Simulation summary

ReWTe4 in P-6m2, no. 187; optB88-vdW; volume: 27.6 Å³/atom
NiO in Fm-3m, no. 225, P = 20 GPa; rigid-ion Morse (force field); volume: 8.5 Å³/atom; vs observed: NiO (Fm-3m) at ambient pressure: volume 9.08 Å³/atom (diffraction)